Simulation summary

Calculations on MgZnSe2 [P3m1] (-1% biaxial strain in the (0001) plane) with GGA-PBEsol yield a me* of 0.13 mₑ. With PBEsol+D3, we obtain for Li3Sb [Fm-3m] (-0.8% uniaxial strain along [110]) (remark: doubtful: the result may have an error that comes from the set-up or the analysis) a me* of 0.36 mₑ. With PBEsol+D3(BJ), we obtain for InAlPAs [Pmm2, No. 25] (-1% biaxial strain in the (001) plane) (remark: doubtful) a me* of 0.31 mₑ. Experimentally, ZnSe (F-43m) has an electron mass of 0.13 m_e. With PBEsol+D3(BJ), we obtain for sphalerite zinc selenide a me* of 0.08 mₑ. Experiment gives SrO (Fm-3m) an electron mass of 0.77 m_e (polaron, Hall mobility). With GGA-PBEsol, we obtain for rock-salt strontium oxide [Fm-3m, No. 225] a me* of 0.50 mₑ. Calculations on half-Heusler ScNiSb (at 2.5 GPa) with r²SCAN yield a me* of 0.79 mₑ. With SCAN, we obtain for calcium carbide (CaC2) [I4/mmm, No. 139] a me* of 0.45 mₑ. With r²SCAN, we obtain for TiNiGe half-Heusler a me* of 0.94 mₑ. Calculations on ScGa2AlN4 [P-42m, No. 111] with GGA-PBEsol yield a me* of 0.27 mₑ. Experiment gives SnO2 (P42/mnm) an electron mass of 0.3 m_e (density-of-states). With LDA, we obtain for rutile SnO2 [P42/mnm] a me* of 0.18 mₑ. Calculations on GaAl2BN4 [I-42m] (+1.6% biaxial strain in the (100) plane) with LDA yield a me* of 0.38 mₑ. With GGA-PBEsol, we obtain for cubic SrF2 [Fm-3m] (+1.5% biaxial strain in the (110) plane, other dimensions held) a me* of 0.51 mₑ. Calculations on elpasolite cesium silver antimony chloride (at 6 GPa) with GGA-PBE yield a me* of 0.35 mₑ. In experiments on unstrained CdTe (zincblende, F-43m), the electron mass is 0.1 m_e. With GGA-PBEsol, we obtain for zinc-blende cadmium telluride [F-43m, No. 216] (-0.5% biaxial strain in the (110) plane) a me* of 0.05 mₑ. Calculations on antifluorite Rb2Te [Fm-3m] with GGA-PBEsol yield a me* of 0.29 mₑ. With mBJ, we obtain for NaNCO [R3m] a me* of 0.70 mₑ. Calculations on LiYS2 [R-3m, No. 166] with LDA yield a me* of 0.41 mₑ. With LDA (VWN), we obtain for K2NaRhF6 [Fm-3m, No. 225] a me* of 1.78 mₑ. With revPBE, we obtain for w-boron nitride [P6_3mc, No. 186] (+2.25% shear strain between [11-20] and [0001]) a me* of 0.43 mₑ. With r²SCAN, we obtain for SrMg2N2 [P-3m1, No. 164] (remark: doubtful) a me* of 0.23 mₑ. With RPBE, we obtain for InBPSb [P3m1] (remark: doubtful) a me* of 0.28 mₑ. In the lab, SiC (F-43m) shows an electron mass of 0.31 m_e (zincblende). Calculations on 3C-silicon carbide [F-43m, No. 216] with r²SCAN yield a me* of 0.29 mₑ. Calculations on rock-salt CaS [Fm-3m] (-1% uniaxial strain along [001]) with WC (remark: doubtful) yield a me* of 0.40 mₑ. Calculations on wolframite indium tantalate [P2/c, No. 13] (on the lattice of YTaO4) with GGA-PBEsol (remark: doubtful) yield a me* of 0.69 mₑ.